Calculated properties

At the PBEsol level, TaW3 (No. 65) (remark: without LO-TO splitting) shows a maximum zone-center phonon frequency (no LO-TO splitting) of 212 cm-1.
At the PBE level, ZnGeN2 (zinc germanium nitride) (No. 166) (remark: without LO-TO splitting) shows a maximum zone-center phonon frequency (no LO-TO splitting) of 594 cm-1. In the lab, ZnGeN2 (Pna21) shows a highest zone-centre phonon of 785.9 cm⁻¹ (single crystal, polarized micro-Raman).
At the PBEsol level, ordered Al0.5Ga0.5P (No. 115) (remark: without LO-TO splitting) shows a maximum zone-center phonon frequency (no LO-TO splitting) of 434 cm-1.
According to Tersoff (force field), zinc blende silicon carbide (remark: without LO-TO splitting) has a maximum zone-center phonon frequency (no LO-TO splitting) of 990 cm-1. In the lab, SiC (F-43m) shows a highest zone-centre phonon of 797.5 cm⁻¹ (3C (zinc blende), 292 K, FTIR reflectance).
According to r²SCAN, ordered AlAs0.5P0.5 (No. 166) (remark: without LO-TO splitting) has a maximum zone-center phonon frequency (no LO-TO splitting) of 335 cm-1.
At the PBEsol level, delafossite ScCuO2 (R-3m) (+3% biaxial strain in the (10-10) plane) (remark: without LO-TO splitting) shows a maximum zone-center phonon frequency (no LO-TO splitting) of 638 cm-1.
At the SevenNet-0 (machine-learned potential) level, CrB-type niobium monoboride (uniaxially strained by -1% along [010]) (remark: without LO-TO splitting) shows a maximum zone-center phonon frequency (no LO-TO splitting) of 592 cm-1.
According to PET-OMAD-S (machine-learned potential), InAl2P2As (No. 119) (remark: without LO-TO splitting) has a maximum zone-center phonon frequency (no LO-TO splitting) of 413 cm-1.
According to PET-OMAD-S (machine-learned potential), LiGaSe2 (lithium gallium selenide) (No. 122) (remark: without LO-TO splitting) has a maximum zone-center phonon frequency (no LO-TO splitting) of 352 cm-1.
According to PET-OMAD-S (machine-learned potential), Ti3AlC (No. 221) (remark: without LO-TO splitting) has a maximum zone-center phonon frequency (no LO-TO splitting) of 711 cm-1.
At the PET-OMAD-S (machine-learned potential) level, LiAu3 (Pm-3m) (remark: without LO-TO splitting) shows a maximum zone-center phonon frequency (no LO-TO splitting) of 288 cm-1.
According to PBEsol, GaBAs2 (R-3m) (remark: without LO-TO splitting) has a maximum zone-center phonon frequency (no LO-TO splitting) of 273 cm-1.
According to PBEsol, MgZn2SeTe2 (No. 119) (remark: without LO-TO splitting) has a maximum zone-center phonon frequency (no LO-TO splitting) of 298 cm-1.
At the PET-MAD-S 1.6 (machine-learned potential) level, TiAgAl2 (P4/mmm) (remark: without LO-TO splitting) shows a maximum zone-center phonon frequency (no LO-TO splitting) of 280 cm-1.
According to PBEsol, Be (beryllium) (No. 194) (remark: without LO-TO splitting) has a maximum zone-center phonon frequency (no LO-TO splitting) of 702 cm-1.
At the PBEsol level, In2AlN3 (No. 44) (remark: without LO-TO splitting) shows a maximum zone-center phonon frequency (no LO-TO splitting) of 672 cm-1.
According to PET-OMAD-S (machine-learned potential), Li2PdGa (F-43m) (remark: without LO-TO splitting) has a maximum zone-center phonon frequency (no LO-TO splitting) of 419 cm-1.
At the PBEsol level, antifluorite Li2S (Fm-3m) (+1.5% biaxial strain in the (110) plane) (remark: without LO-TO splitting) shows a maximum zone-center phonon frequency (no LO-TO splitting) of 382 cm-1. Experiment gives unstrained Li2S (Fm-3m) a highest zone-centre phonon of 373 cm⁻¹ (powder, Raman spectroscopy).
At the PBEsol level, Nb2ZrC (P63/mmc) (remark: without LO-TO splitting) shows a maximum zone-center phonon frequency (no LO-TO splitting) of 635 cm-1.
According to PBEsol, rock salt lead selenide (ε_biax = -2.4% in the (001) plane, all other strains zero) (remark: without LO-TO splitting) has a maximum zone-center phonon frequency (no LO-TO splitting) of 83 cm-1. Experiment gives unstrained PbSe (Fm-3m) a zone-centre TO phonon of 44 cm⁻¹ (300 K).
According to PET-OMat-S (machine-learned potential), Pt2GeSi (P4/mmm) (remark: without LO-TO splitting) has a maximum zone-center phonon frequency (no LO-TO splitting) of 296 cm-1.
At the r²SCAN level, MgCu2-type ZrW2 (remark: without LO-TO splitting) shows a maximum zone-center phonon frequency (no LO-TO splitting) of 257 cm-1.
At the PBEsol level, LaRhGa3 (No. 107) (remark: without LO-TO splitting) shows a maximum zone-center phonon frequency (no LO-TO splitting) of 240 cm-1.
At the PET-OMAD-S (machine-learned potential) level, delafossite YCuO2 (R-3m) (remark: without LO-TO splitting) shows a maximum zone-center phonon frequency (no LO-TO splitting) of 670 cm-1.